DFT results

ZnPdRh$_2$O$_6$ (Cmmm) / DFT (r2SCAN) / saturation magnetization: 0.18 T / Fermi-level spin polarization: -78 %
AcAmN$_2$ (R$\bar{3}$m) / DFT (r2SCAN) / saturation magnetization: 0.96 T / Fermi-level spin polarization: 90 %
KRhU$_2$S$_4$ (Cmcm) / DFT (r2SCAN) / saturation magnetization: 0.29 T / Fermi-level spin polarization: 71 %
YFe (R-3m) / r2SCAN+rVV10 / saturation magnetization: 0.39 T / Fermi-level spin polarization: -11 %
BiInRuO$_6$ (P$\bar{3}$1c) / DFT (r2SCAN) / saturation magnetization: 0.21 T / Fermi-level spin polarization: 74 %
BaBeNpS$_4$ (P2$_1$/m) / DFT (r2SCAN) / saturation magnetization: 0.22 T
ZrVAl (Imma) / DFT (r2SCAN) / saturation magnetization: 0.075 T / Fermi-level spin polarization: 22 %
WNi$_{15}$Al$_4$ (P4/mmm) / DFT (r2SCAN) / saturation magnetization: 0.11 T / Fermi-level spin polarization: -51 %
Ta$_3$WSeS$_7$ (R3m) / r2SCAN+rVV10 / saturation magnetization: 0.096 T / Fermi-level spin polarization: -50 %
Na$_2$UV$_2$O$_6$ (C2/m) / r2SCAN+U / saturation magnetization: 0.49 T
CaAgCu2F8 (I-4) / DFT (r2SCAN) / saturation magnetization: 0.076 T
A-type Eu$_2$O$_3$ / DFT (r2SCAN) / saturation magnetization: 1.95 T
Ti$_{10}$Sn$_3$Bi$_3$ (P$\bar{6}$2m) / DFT (r2SCAN) / saturation magnetization: 0.099 T / Fermi-level spin polarization: 6 %
GdRu$_3$B$_2$ (P6/mmm) / DFT (r2SCAN) / saturation magnetization: 0.96 T / Fermi-level spin polarization: 18 %
Am$_2$I$_5$ (P2$_1$/m) / r2SCAN+rVV10 / saturation magnetization: 0.54 T / Fermi-level spin polarization: 100 %
Fr$_2$NaEuCl$_6$ (Fm$\bar{3}$m) / r2SCAN+rVV10 / saturation magnetization: 0.22 T
K3PaF7 (Cm) / DFT (r2SCAN) / saturation magnetization: 0.055 T
Ag$_5$Cr$_2$Cl$_{12}$ (C2/m) / r2SCAN+U / saturation magnetization: 0.16 T / Fermi-level spin polarization: 0.0 %
K$_2$NaMnF$_6$ (I4/mmm) / r2SCAN+U / saturation magnetization: 0.33 T
KNaWF6 (P-31c) / r2SCAN+U / saturation magnetization: 0.15 T
GdBiF$_6$ (Amm2) / DFT (r2SCAN) / saturation magnetization: 0.78 T
KOsP (P4/nmm) / r2SCAN+rVV10 / saturation magnetization: 0.018 T / Fermi-level spin polarization: 31 %
Sr2Ni16Ga (R3m) / DFT (r2SCAN) / saturation magnetization: 0.39 T / Fermi-level spin polarization: -67 %
Ti$_3$VFe$_8$ (R3m) / DFT (r2SCAN) / saturation magnetization: 0.92 T / Fermi-level spin polarization: -23 %
Sr$_8$ZnSn$_2$ (C2/m) / DFT (r2SCAN) / saturation magnetization: 0.049 T / Fermi-level spin polarization: 65 %
MgCu2-type YbNi$_2$ / DFT (r2SCAN) / saturation magnetization: 0.17 T / Fermi-level spin polarization: -70 %
Sc$_2$Ag$_2$Al (Cmmm) / DFT (r2SCAN) / saturation magnetization: 0.059 T / Fermi-level spin polarization: 27 %
CoVSe4 (Pmn21) / r2SCAN+rVV10 / saturation magnetization: 0.036 T / Fermi-level spin polarization: 18 %
Na$_2$MgRhO$_4$ (P2/m) / DFT (r2SCAN) / saturation magnetization: 0.14 T / Fermi-level spin polarization: -100 %
PtInF$_6$ (C2/m) / r2SCAN+rVV10 / saturation magnetization: 0.11 T
CeCuSi (P6$_3$/mmc) / DFT (r2SCAN) / saturation magnetization: 0.20 T / Fermi-level spin polarization: 78 %; vs experiment: net moment = 0.4 μB/atom (roughly, extrapolated to zero field, at 4.2 K, by high-field magnetisation, on a powder)
KNpVBr6 (P-31c) / r2SCAN+U / saturation magnetization: 0.25 T